DFT results

[r²SCAN on HSE06 geometries] cubic gallium arsenide, arsenic–gallium divacancy, charge +1, spin 1/2, about Cs symmetry, nucleus: Ga with 4 As at 2.44 to 2.50 Å, 5.91 Å from the atom with the most spin, mean of 2 alike (remark: sensitive to the k-mesh): net spin on the atom (in its Voronoi cell) = 0.022 electrons
[HSE06 on r²SCAN geometries] amorphous InGaZnO4 of low density (5.53 g/cm³), Zn atom (neighbours O at 1.93, 1.99, 2.02 and 2.14 Å; nearest metal Zn at 2.71 Å; 3.87 Å from the defect) at an O vacancy holding one H (charge 0; as H on metal; the missing O was bonded to 2 In and 1 Ga; nearest metals Ga at 1.7 Å, In at 2.6 Å, Ga at 2.9 Å, Zn at 3.2 Å and Ga at 3.5 Å) (remark: a learned potential made the glass; it may ionize in a larger cell; this form is never the stable one in HSE06): net s spin on the atom (in its PAW sphere) = 0.006 electrons, net p spin on the atom (in its PAW sphere) = 0.002 electrons, net d spin on the atom (in its PAW sphere) = 0.003 electrons
[r²SCAN with HSE06 band edges] 4H-silicon carbide, Zr-on-Si substitution, at the 2a Wyckoff position, CN = 4 (C), d_avg = 1.88 Å, growth conditions most favourable for incorporation, Δμ(Zr) = -2.01 eV, Δμ(Si) = -0.59 eV, zero = pure element (remark: not checked against measurements): formation energy with Fermi level at valence band top (charge 0) = 3.27 eV, formation energy with Fermi level in mid gap = 3.27 eV
[ωB97M-V/SMD//B3LYP-D4] breaking of the silicon–oxygen bond of Si(OH)3–OB(OH)2, a molecular model of borosilicate glass, by solvent water with the aid of H3PO4, associative attack at 1 molar etchant, with 3 more water molecules included explicitly (remark: this method missed its lab check): gas-phase electronic part of the Gibbs energy barrier at 25 °C = -40.4 kJ/mol, continuum solvation part of the Gibbs energy barrier at 25 °C = 41.4 kJ/mol, zero-point part of the Gibbs energy barrier at 25 °C = 6.0 kJ/mol, thermal enthalpy part of the Gibbs energy barrier at 25 °C = -8.0 kJ/mol, entropic (-TΔS) part of the Gibbs energy barrier at 25 °C = 72.7 kJ/mol
[RPBE on r²SCAN geometries] hafnium nitride in Fm-3m, vacancy-mediated Mn diffusion, occupying the Hf lattice site, associated with a missing Hf atom (remark: not checked against measurements): solute-vacancy binding energy (positive if they attract) = -0.01 eV
[HSE06] C on O's site in a stack of amorphous Al2O3 between Mo(110) electrodes with 6.2 more O per nm², 0.9 Å from the electrode's outer plane at interface 1, at a site bonded to 1 Al + 3 Mo, 8.9×10¹³ per cm² (remark: one site in one model; the defect moves or rebonds away from this site; includes another atom's leaving its site): number of Bader electrons that the electrode gains from the defect = -0.36, Bader charge of the C atom = -1.82 e
[PBEsol on HSE06 geometries] polar orthorhombic hafnium oxide in Pca2_1, complex of H at an interstitial site and an O self-interstitial, charge state 0, total spin 1/2, approximate point group C1 (remark: this charge is never the stable one; the electron may be partly the host's own): net spin on all the H atoms = 0.00 electrons, net spin on all the Hf atoms = -0.01 electrons, net spin on all the O atoms = 1.01 electrons
[HSE06 ΔSCF on r²SCAN+rVV10 geometries] 2×1-reconstructed Si(100) slab with both atoms of every dimer singly H-terminated, F atom (in C4F5; bonded to C; F-C 1.31 Å; one of 4 alike) of reacted hexafluorobutadiene (split into C4F5 (on Si) and F (on Si)), adsorbate coverage of 0.85 per nm² (remark: its lab check passed, but had no case like this; other products may be lower): core-level F 1s binding energy (from the vacuum level of the adsorbate-free surface, calibrated to one measured line) = 692.87 eV
[optB88-vdW//rev-vdW-DF2] the reaction C2H4* → CH2CH* + H* on Rh(111) (remark: not checked against measurements): reaction energy (each species adsorbed separately) = 0.08 eV
[HSE06 on r²SCAN geometries] amorphous indium gallium zinc oxide with an atomic ratio of In:Ga:Zn = 2:1:1, Ga atom (neighbours O at 1.88, 1.92, 1.97 and 1.98 Å; H at 1.78 Å; nearest metal Zn at 3.04 Å; 1.78 Å from the defect) at interstitial H (charge -1; as H on metal; nearest metals Ga at 1.8 Å, In at 2.0 Å, Zn at 2.5 Å, In at 3.1 Å and Ga at 3.2 Å) (remark: such values missed their lab check; a learned potential made the glass; usually not the lowest form at this charge; the sign means little, as η is near 1): quadrupole coupling C_Q of ⁷¹Ga = -2.9 MHz, field-gradient asymmetry η = 0.94
[HSE06-D3(BJ)//r²SCAN+rVV10] a-Si3N4 slab terminated by NH2 (4.3 nm⁻²) and NH (4.3 nm⁻²), reaction [C11H19O2]* + RuO4 → [C11H19O2]O2RuO2* at a full inhibitor layer of 2,2,6,6-tetramethyl-3,5-heptanedione (enol) (bound by Hthd + NH2* → C11H19O2* + NH3; 1.7 per nm²), A = 1.16 nm² per cell (remark: not checked against measurements; its edge-sharing tetrahedra may be unusually reactive; one patch of a glass that a learned potential made; the slab has a lower form): transition-state energy (relative to the separated reactants) = 0.53 eV, reaction energy (from the separated reactants to the adsorbed products) = -1.40 eV
[r²SCAN-D4//ωB97X-D3(BJ)] gas-phase ion-pair formation e⁻ + Se(SiMe3)2 → Se(SiMe3)⁻ + SiMe3⁺ + e⁻ (remark: not checked against measurements): thermochemical threshold energy at 0 K = 7.28 eV
[r²SCAN+rVV10] ZrO2:Ti (Pca2₁, Ti on 6.25% of cation sites), (001) film, ε_xx = ε_yy = 0%, single SQS cell (Zr30Ti2O64): volume per cation site = 33.62 Å³, mean polar displacement of the anions from their fluorite sites = 0.279 Å, mean in-plane stress (positive if tensile) = -0.1 GPa
[r2SCAN] ZrIrSi in Pnma, axes b < a < c: lattice constant a = 6.566 Å, lattice constant b = 3.963 Å, lattice constant c = 7.396 Å [measured: a = 6.557, b = 3.942, c = 7.413 Å (orthorhombic Co2Si-type, Pnma setting, powder X-ray diffraction, on the paper's own axes)]
[PBEsol + non-self-consistent spin-orbit coupling on rescaled r²SCAN geometries] IrAl in Pm-3m, freestanding 1.06-nm-thick (110)-oriented thin film, 5 atomic layers thick, top surface covered by an ordered nitrogen overlayer at 7.9 atoms nm⁻², T = 300 K, current ∥ [1-10] (remark: not checked against measurements): ballistic conductance per width = 6.04 G₀/nm, ballistic conductance per cross-sectional area = 0.442 ×10¹⁵ S/m², ratio to the bulk's ballistic conductance per area = 1.44, ratio to the bulk's conductivity (at the same constant relaxation time) = 1.03, ratio to the clean film's ballistic conductance (along the same crystal direction) = 1.16
[harmonic transition-state theory on optB88-vdW//rev-vdW-DF2] CH3CH* → CH3C* + H* on Ni(111) (remark: the same calculation in rev-vdW-DF2 missed its lab check on barriers): log10 of the forward rate constant in s⁻¹ (200 °C) = 12.0, log10 of the forward rate constant in s⁻¹ (300 °C) = 12.2, log10 of the forward rate constant in s⁻¹ (400 °C) = 12.4, log10 of the backward rate constant in s⁻¹ (300 °C, per site at unit coverages) = 6.1
[PBEsol on rescaled r²SCAN geometries] copper in Fm-3m, freestanding 3.1-nm-thick (111)-oriented thin film, 15 atomic layers thick, top surface covered by an ordered fluorine overlayer at 9 atoms nm⁻² (remark: this method missed its lab check on elements' work functions): work function (mean of the top and bottom faces) = 5.71 eV
[HSE06 ΔSCF] all-amorphous HfO2-on-In2O3 stack, In atom (bonded to 5 O at 2.12 to 2.27 Å; 5.0 Å into the amorphous In2O3 from the interface) in a stack (remark: atoms' shifts narrowly missed their lab check; one small model of the interface): core-level In 3d binding-energy shift (relative to the mean line inside the amorphous In2O3) = 0.35 eV
[rev-vdW-DF2] TiNI3 adsorbate on the N/Ti-terminated TiN(100) facet: net Bader charge on the adsorbate = -1.13 e, work function change on adsorption (one adsorbate per 1.07 nm²) = 1.59 eV, highest harmonic wavenumber of the adsorbate = 782 cm-1
[transition-state theory on r²SCAN-D4//PBE0-D3(BJ)] gas-phase reaction B(tBu)Cl2 → BHCl2 + Me2C=CH2 (remark: not checked against measurements): log10 of the high-pressure rate constant in s⁻¹ (200 °C) = -5.6, log10 of the high-pressure rate constant in s⁻¹ (300 °C) = -2.4, log10 of the high-pressure rate constant in s⁻¹ (400 °C) = -0.2
[transition-state theory on rev-vdW-DF2//r²SCAN+rVV10] a-Al2O3 with 7.2 F/nm², reaction HfCl4 → HfCl3* + Cl*, at a gas pressure of 10 Pa, in a 1.11 nm² simulation cell (remark: this method missed its lab check on sticking probabilities; an unconfirmed saddle; one patch of a glass that a learned potential made; the slab has a lower form; with estimated vibrations): log10 of the reverse rate constant in s⁻¹ (250 °C) = 7.8
[HISS] near-interface W_In plus H in an a-HfO2/a-In3GaZn2O8 stack, 1.3 Å into the a-In3GaZn2O8 from interface 1 (remark: one site in one model; a metastable level in HSE06; the glass itself may hold the carrier; includes a wider rearrangement of the stack; the same calculation in HSE06 missed its lab check): transition level above valence band of amorphous In3GaZn2O8 (+2/+1) = 2.62 eV
[PBE0-D3(BJ)/SMD//B3LYP-D4] wet chemical oxidation of the Si-Ge bond in SiGe (cluster model Si(GeH3)(OH)2-GeH3) by HO2⁻ in water, 3 more waters included explicitly, 1 mol dm⁻³ etchant, oxidation proceeds stepwise (remark: this method missed its lab check; ωB97M-V's barriers for Ge and SiGe are far above those from measured etch rates): Gibbs energy barrier at 25 °C (largest rise from the reactants or any minimum reached first) = 44.4 kJ/mol, log10 of the Eyring rate per bond in s⁻¹ (25 °C, 1 mol/L of etchant) = 5.0
[r2SCAN] amorphous Al2SiO5 with one added La atom, midgap Fermi level (remark: not checked against measurements; a learned potential made the glass): most stable charge state = 3 e